DFT results

According to r2SCAN+DMFT at 600 K, paramagnetic, Mo2O3 (molybdenum sesquioxide) (space group Pbcn) has a largest equal-time local moment ⟨m_z²⟩^(1/2) from dynamical mean-field theory (DMFT) of 1.61 μ_B, a largest dynamically screened local magnetic moment along a single axis in the paramagnetic phase (DMFT) of 0.05 μ_B and an Eg (DMFT, paramagnetic) of 0.0 eV.
According to PBEsol+DMFT at 600 K, paramagnetic, HfV4O6 (space group P-31m) has a largest equal-time local moment ⟨m_z²⟩^(1/2) from dynamical mean-field theory (DMFT) of 2.93 μ_B, a largest dynamically screened local magnetic moment along a single axis in the paramagnetic phase (DMFT) of 2.83 μ_B and a paramagnetic DFT+DMFT gap of 1.1 eV.
At the r2SCAN+DMFT at 600 K, paramagnetic level, AlMo2(BO3)3 (space group P-3) shows a largest equal-time local moment ⟨m_z²⟩^(1/2) from dynamical mean-field theory (DMFT) of 3.02 μ_B, a largest dynamically screened local magnetic moment along a single axis in the paramagnetic phase (DMFT) of 2.89 μ_B and a paramagnetic DFT+DMFT gap of 2.5 eV.
At the r2SCAN+DMFT at 600 K, paramagnetic level, Magnéli phase Ti6O11 shows a largest equal-time local moment ⟨m_z²⟩^(1/2) from dynamical mean-field theory (DMFT) of 1.36 μ_B and a largest dynamically screened local magnetic moment along a single axis in the paramagnetic phase (DMFT) of 0.91 μ_B.
According to PBEsol+DMFT at 600 K, paramagnetic, MnSi2B2O8 (space group Pnma) has a largest equal-time local moment ⟨m_z²⟩^(1/2) from dynamical mean-field theory (DMFT) of 4.91 μ_B, a largest dynamically screened local magnetic moment along a single axis in the paramagnetic phase (DMFT) of 4.90 μ_B and a paramagnetic DFT+DMFT gap of 6.5 eV.
According to r2SCAN+DMFT at 600 K, paramagnetic, alpha-MnMoO4-type CrVO4 (space group C2/m) has a largest equal-time local moment ⟨m_z²⟩^(1/2) from dynamical mean-field theory (DMFT) of 3.02 μ_B, a largest dynamically screened local magnetic moment along a single axis in the paramagnetic phase (DMFT) of 2.86 μ_B and a paramagnetic DFT+DMFT gap of 2.4 eV. Experiment gives CrVO4 (orthorhombic CrVO4-type (phase III), Cmcm) a band gap of 2.62 eV (powder, 300 K, optical absorption).
At the r2SCAN+DMFT at 600 K, paramagnetic level, Mn3ClF5 (space group Cmmm) shows a largest equal-time local moment ⟨m_z²⟩^(1/2) from dynamical mean-field theory (DMFT) of 4.94 μ_B, a largest dynamically screened local magnetic moment along a single axis in the paramagnetic phase (DMFT) of 4.93 μ_B and a paramagnetic DFT+DMFT gap of 5.2 eV.
According to PBEsol+DMFT at 600 K, paramagnetic, BaLaCoRuO6 (space group P-1) has a largest equal-time local moment ⟨m_z²⟩^(1/2) from dynamical mean-field theory (DMFT) of 2.83 μ_B, a largest dynamically screened local magnetic moment along a single axis in the paramagnetic phase (DMFT) of 2.80 μ_B and a paramagnetic DFT+DMFT gap of 1.1 eV.
According to PBEsol+DMFT at 600 K, paramagnetic, Cu8In6RhSnO16 (space group P-1) has a largest equal-time local moment ⟨m_z²⟩^(1/2) from dynamical mean-field theory (DMFT) of 1.19 μ_B, a largest dynamically screened local magnetic moment along a single axis in the paramagnetic phase (DMFT) of 0.90 μ_B and an Eg (DMFT, paramagnetic) of 0.6 eV.